Within DFT-r2SCAN, BaHfTe2 in Cmcm, no. 63 is found to have a density of 6.60 g/cm³, an energy above competing phases of 39 meV/atom, a cohesive energy of 4.66 eV/atom and a states at Fermi level of 0.31 per eV per atom.
CeMnCl6 in P2/c, no. 13 was studied in DFT-HSE06, where its calculated band gap equals 1.98 eV.
Al2V2O7 in P-1 was studied in DFT-HSE06, where its calculated band gap equals 2.42 eV.
Cr4Ti5Si3O20 in C2, no. 5 was studied in r2SCAN+U, where its net moment equals 0.00 μB per atom.
MnScO3 in P-1, no. 2 was studied in r2SCAN+U, where its energy of formation equals -2.93 eV per atom.
Within SCAN, ScHgAl in F-43m, no. 216 is found to have a volume of 21.6 Å³ per atom.
LuNbO3 in Pbca, no. 61 was studied in r2SCAN+rVV10, where its energy of formation equals -3.35 eV per atom.
Within DFT-r2SCAN, Li2Mn2GeO5 in P2_1, no. 4 is found to have an energy of formation of -2.04 eV per atom.
CaGaSb2 in Cm, no. 8 was studied in DFT-r2SCAN, where its energy of formation equals -0.61 eV per atom.
LiAlH4 in P2/m, no. 10 (ISPIN = 1) was studied in r2SCAN+rVV10, where its volume equals 9.6 Å³ per atom. In experiments on LiAlH4 (P21/c), the volume is 11.47 Å³/atom (diffraction).
Within r2SCAN+rVV10, Th5CdAs2Se2 in R-3m, no. 166 is found to have a density of 9.56 g/cm³, a cohesive energy of 5.76 eV/atom and a states at Fermi level of 0.779 per eV per atom.
Within r2SCAN+rVV10, PbCdO2(OH)2 in P2_1/c, no. 14 is found to have a density of 7.47 g/cm³, an energy above competing phases of -23 meV/atom and a cohesive energy of 3.72 eV/atom.
Within DFT-r2SCAN, Ag3Sn6As in P4/nmm, no. 129 (ISPIN = 1) is found to have a volume of 25.4 Å³ per atom.
Within DFT-HSE06, ordered Ge0.5Si0.5O2 in P-42_1m, no. 113 is found to have a calculated band gap of 5.21 eV.
ZnPtS2 in P4_2/mmc, no. 131 was studied in DFT-r2SCAN, where its shear modulus equals 27 GPa and its Young's modulus equals 76 GPa.
Within r2SCAN+rVV10, NiSi2Sb in P3m1 is found to have an energy of formation of -0.23 eV per atom.
CaCu4Sn in F-43m, no. 216 was studied in DFT-r2SCAN, where its energy of formation equals -0.21 eV per atom.
Within DFT-r2SCAN, Th5FePd14(110) surface in C2/m, no. 12 is found to have a surface energy of 1.46 J/m².
Within DFT-r2SCAN, Ta4Si3 in Fmmm is found to have a volume of 15.7 Å³ per atom.
Sn3Si in P2221 was studied in DFT-r2SCAN, where its volume equals 31.1 Å³ per atom.
Sc3Se5 in C2/m, no. 12 was studied in r2SCAN+rVV10, where its volume equals 24.0 Å³ per atom.
TiGeNbTe4 in P-1 was studied in r2SCAN+rVV10, where its volume equals 26.5 Å³ per atom.
Within DFT-r2SCAN, FeB4 in Pnnm, no. 58 is found to have a shear modulus of 206 GPa and a Young's modulus of 497 GPa.
CoPd7Ga4 in P2_1/m, no. 11 (double counting: fixed, bands: pbesol, kelvin: 600) was studied in PBEsol+DMFT at 600 K with a fixed double counting, where its magnetic ions' share of the states at the poorer edge of the gap by DMFT, taken as 0 if there is no gap or a wide band sets it equals 0.00 %.
Within r2SCAN+U, Cu3Ti2Os2O12 in Pn-3 is found to have a shear modulus of 113 GPa and a Young's modulus of 293 GPa.
Within DFT-r2SCAN, MgCrP in R-3m, no. 166 is found to have a density of 3.32 g/cm³, an energy above competing phases of 205 meV/atom and a cohesive energy of 3.25 eV/atom.
Mn3AlC in Pm-3m, no. 221 (double counting: fixed, bands: r2scan, kelvin: 600) was studied in r2SCAN+DMFT at 600 K with a fixed double counting, paramagnetic, where its paramagnet's gap by DMFT equals 0.0 eV and its largest instantaneous local moment along one axis by DMFT equals 2.48 μB.
Ti4CrMnInAl in Pmm2 was studied in DFT-r2SCAN, where its largest atomic moment equals 3.63 μB, its magnetisation equals 0.07 T and its size of the spin polarisation at Fermi level equals 74 %.
Within DFT-r2SCAN, BaPdSc2O6 in P6_3/mcm, no. 193 is found to have a net moment of 0.00 μB per atom.
Cu3FeRh4O9 in P-6m2, no. 187 was studied in r2SCAN+U, where its density equals 6.76 g/cm³ and its energy above competing phases equals 24 meV/atom.
Within DFT-r2SCAN, ordered NiSb0.25As0.75 in P-6m2, no. 187 is found to have a bulk modulus of 141 GPa.
Within PBEsol+DMFT at 600 K with a fixed double counting, paramagnetic, kagome FeSn (double counting: fixed, bands: pbesol, kelvin: 600) is found to have a paramagnet's gap by DMFT of 0.0 eV, a mass enhancement by DMFT of 4.00, an electronic heat capacity coefficient γ by DMFT, per formula unit of 77.3 mJ/(mol K²), a paramagnet's largest lasting local moment along one axis by DMFT of 1.60 μB and a largest instantaneous local moment along one axis by DMFT of 2.21 μB. When FeSn (P6/mmm) is measured, the band gap is 0 eV (metallic, no gap).